First-principles data

pyrophanite (MnTiO3) [R-3] was studied in r2SCAN (remark: not the ground state), where its cell volume per atom equals 10.8 Å^3/atom. Experimentally, it has a volume of 10.89 Å³/atom (diffraction).
Within r2SCAN, HfSi2 [P6/mmm] is found to have a cell volume per atom of 16.1 Å^3/atom. In experiments on HfSi2 (Cmcm), the volume is 16.23 Å³/atom (diffraction).
Within PBE, SnSi2O6 [C222] is found to have a cell volume per atom of 16.4 Å^3/atom.
Within PBE+U, BaEuSnS4 [P21/c] is found to have a cell volume per atom of 28.2 Å^3/atom.
LiMgPO4 [Pnma] was studied in SevenNet-0 (machine-learned potential), where its cell volume per atom equals 10.4 Å^3/atom. Experiment gives it a volume of 10.05 Å³/atom (diffraction).
Within MACE-MPA-0 (machine-learned potential), RuCo11 [Pmm2] is found to have a cell volume per atom of 11.2 Å^3/atom.
Within MACE-MPA-0 (machine-learned potential), Ba3Sr2Bi3 [P-4m2] is found to have a cell volume per atom of 43.6 Å^3/atom.
Within PET-OMat-S (machine-learned potential), MoSi [Cmmm] is found to have a cell volume per atom of 14.6 Å^3/atom.
Within PBEsol, ε-In2S3 (-1.5% biaxial strain in the (11-20) plane) is found to have a cell volume per atom of 21.5 Å^3/atom. In the lab, unstrained In2S3 (R-3c) shows a volume of 21.83 Å³/atom (diffraction).
Within PET-OMat-S (machine-learned potential), GeSi5C6 [P3m1] is found to have a cell volume per atom of 10.8 Å^3/atom.
Within CHGNet 0.3.0 (machine-learned potential), rutile GeO2 is found to have a cell volume per atom of 9.7 Å^3/atom. In experiments on it, the volume is 9.26 Å³/atom (diffraction).
Within GFN1-xTB (tight binding), InGa7P5As3 [Cm] is found to have a cell volume per atom of 23.2 Å^3/atom.